First-principles data

formula  space group  case  theory  remark  result  observed
ordered AlP0.5As0.5  P3m1  point defect Ge_Al (next to 3 As and 1 P), on 1 of 18 sublattice sites  MACE-MPA-0 (machine-learned potential)  -  energy of substitution 0.84 eV  -
MgO  Pm-3n  neutral H interstitial, 24-atom cell  GGA-PBE  -  max. displacement of host atoms 0.319 Å  -
Ba2BiSbS6  C2/m  -  vdW-DF-cx  -  atomic volume 27.4 Å3/atom  -
ordered In0.5Ga0.5Se  P-3m1  -  rev-vdW-DF2  doubtful: the gap is so narrow that the bands may be inverted  harmonic average of the effective mass of holes over crystal directions 0.105 m₀  -
titanium(IV) oxide(B)  -  (100) surface plane, 11.7 Å slab  SCAN  -  calculated band gap 3.19 eV  TiO2 (TiO2 (B), C2/m): band gap 3.0 eV (n-type)
ordered MoS0.25Se0.25Te1.5  -  neutral point defect V_Mo (next to 2 Mo, 1 S and 5 Te) in a sheet, 24-atom supercell  GGA-PBE  -  work function Φ 4.75 eV  -
Hg  P6/mmm  -  LDA  -  density of states within about 0.4 eV of the Fermi energy 0.262 states/eV per atom  -
Cd2SeTe  R3m  neutral Cd vacancy (next to 3 Se and 1 Te), 28-atom cell, from the pure elements  AM05  doubtful: it includes the strain energy of another functional's geometry  E_f 2.82 eV  -
AlB2-type hafnium diboride  -  (11-20) surface plane, 6.3 Å slab  r²SCAN  -  average distance from each atom to its closest neighbor 1.996 Å; distance between the top and bottom atomic planes of the slab 4.846 Å; min. internuclear distance 1.751 Å  -
nickeline (nickel monoarsenide)  P6_3/mmc  (11-20) surface plane, 9.1 Å slab  GGA-PBE  -  average distance from each atom to its closest neighbor 2.368 Å; distance between the top and bottom atomic planes of the slab 7.378 Å; min. internuclear distance 2.301 Å  -
ordered Sn0.5Ge0.5Te  Cm  (010) surface plane, 8.6 Å slab  GGA-PBE  -  ionization energy 4.55 eV  -
LiRuGa4  P4/mmm  Mn substituting for Li, 1 in 4  GGA-PBE  -  a-axis lattice constant 4.392 Å; cell length c 5.383 Å; average bond length at the dopant site (10 nearest neighbors) 2.595 Å; volume change per atom -1.039 %  -
YScN2  P4/mmm  (110) surface plane, 11.7 Å slab  GGA-PBEsol  -  surface energy σ 1.04 J/m²  -
Mg4SSe3  P-6m2  (11-20) surface, 8.9 Å film  PET-OMat-S (machine-learned potential)  -  surface energy σ 0.40 J/m²  -
ordered Mg0.6Cd0.4O  Immm  (010) surface plane, 8.9 Å slab  GGA-PBEsol  -  average distance from each atom to its closest neighbor 2.152 Å; distance between the top and bottom atomic planes of the slab 6.861 Å; min. internuclear distance 2.083 Å  -
PtAu  P4/mmm  -  PET-MAD-S 1.6 (machine-learned potential)  -  Hill-averaged shear modulus GH 36.32 GPa; E_VRH 101.8 GPa; ΔH_mix from the Fm-3m end members Au and Pt 75.07 meV atom⁻¹; Poisson's ratio (Hill) 0.401; polycrystalline longitudinal sound velocity 3.338 km s⁻¹; transverse sound velocity vt of the polycrystalline aggregate 1.356 km s⁻¹  -
NbCoSn  I-4m2  point defect Fe_Co, biaxial ε∥ = -1.5% on (001), doping level 1/8  WC  -  maximum atom-resolved spin moment 0.764 μ_B  -
L10 PdNi  P4/mmm  (110) surface plane, 7.5 Å slab  r²SCAN+rVV10  -  density of states within about 0.2 eV of the Fermi energy 1.179 states/eV per atom; near-EF spin polarization -74.62 %; maximum atom-resolved spin moment 1.065 μ_B  -
3R-tungsten(IV) sulfide  R3m  atomically thin sheet, 3-layer-thick film  HSE06@PBE  doubtful  ionization energy 5.35 eV  WS2 (R3m): ionisation energy 5.74 eV (film, 1 layer)
Si3C  P-4m2  point defect P_C, on 1 of 8 sublattice sites  LDA  -  density of states within about 0.4 eV of the Fermi energy 0.104 states/eV per atom  -
Y7InO12  Pm  -  r²SCAN  -  average electron effective mass 0.88 m₀  -
rutile tungsten(IV) oxide  P4_2/mnm  (001) surface plane, 6.8 Å slab  GGA-PBEsol  doubtful  density of states within about 0.2 eV of the Fermi energy 0.154 states/eV per atom  -
wurtzite gallium monoarsenide  -  (11-20) surface plane, 12.0 Å slab  PBE+D3  -  ionization energy 4.86 eV  GaAs (F-43m): ionisation energy 5.4 eV
hexagonal barium cobaltate  -  point defect Sr_Ba, Sr doping level: 16.7%  r²SCAN  -  near-EF spin polarization -93.08 %; total spin moment per cell 6.001 μ_B; maximum atom-resolved spin moment 0.795 μ_B  -